{"compound": "chromium ditelluride", "space_group": "Pa-3, cubic", "method": "r2SCAN+rVV10", "net magnetization [μB/atom]": 1.0, "experiment": "CrTe2 (P-3m1): saturation moment per atom = 0.5667 μB"}
{"compound": "LaCuAl3", "space_group": "Fmm2", "method": "rev-vdW-DF2", "computed E_gap [eV]": 0.0}
{"compound": "YMgLa2", "space_group": "Fm-3m", "method": "r2SCAN", "DOS within ~0.2 eV of EF [states/eV per atom]": 1.160, "mean magnitude of the group velocity on the Fermi surface [10⁵ m/s]": 3.248, "intraband plasma frequency ωp (isotropic average) [eV]": 3.349, "direction-averaged ρλ [10⁻¹⁶ Ω m²]": 16.95}
{"compound": "intermetallic MgZrRuAu", "space_group": "P4mm, tetragonal", "method": "LDA", "DOS within ~0.2 eV of EF [states/eV per atom]": 0.555, "mean magnitude of the group velocity on the Fermi surface [10⁵ m/s]": 4.138}
{"compound": "NaAuBaTeSe", "space_group": "P2", "method": "HSE06", "remark": "doubtful: it includes the strain energy of another functional's geometry", "NaAuBaSe2–NaAuBaTe2 mixing energy (P2/c endmembers as reference) [meV per atom]": 8.751}
{"compound": "intermetallic MgMoAu2", "space_group": "P4/mmm, tetragonal", "method": "PET-OMat-S (machine-learned potential)", "remark": "without LO-TO splitting", "top zone-centre optical mode [cm⁻¹]": 231}
{"compound": "NiSnF6 (nickel tin fluoride)", "space_group": "R-3, rhombohedral", "system": "-3% [0001] uniaxial strain", "method": "r2SCAN+SOC", "largest on-site spin moment [μB]": 1.789, "largest single-atom μ_orb (magnitude) [μB]": 0.090}
{"compound": "rock-salt CdS", "space_group": "Fm-3m", "system": "+0.5% uniaxial strain along [110]", "method": "N12", "atomic volume [Å3/atom]": 20, "experiment": "unstrained CdS (F-43m): volume = 24.81 Å³/atom (diffraction)"}
{"compound": "LiTaSe2 (lithium tantalum selenide)", "space_group": "P-6m2, hexagonal", "method": "r2SCAN", "density ρ [g/cc]": 7.710, "mean distance to the closest neighbouring atom [Å]": 2.649, "unit-cell parameter a [Å]": 3.480, "unit-cell edge length c [Å]": 7.101, "Li-site bond length averaged over the 6 nearest neighbours [Å]": 2.748}
{"compound": "BaCaMgTe3 (barium calcium magnesium telluride)", "space_group": "Cmcm, orthorhombic", "system": "(100) in-plane biaxial strain of -1.5%", "method": "PBEsol", "lowest zone-center optical phonon frequency (negative if imaginary) [cm⁻¹]": 26.00, "average electronic part of the relative permittivity": 7.055, "n∞ (orientational average)": 2.656}
{"compound": "In3BN4", "space_group": "P-43m, cubic", "method": "PET-OMat-S (machine-learned potential)", "atomic volume [Å3/atom]": 13}
{"compound": "Fe6Al3VSi2 (iron aluminum vanadium silicide)", "space_group": "Cmmm, orthorhombic", "system": "-0.8% [001] uniaxial strain", "method": "PET-OMat-S (machine-learned potential)", "remark": "without LO-TO splitting", "top zone-centre optical mode [cm⁻¹]": 402}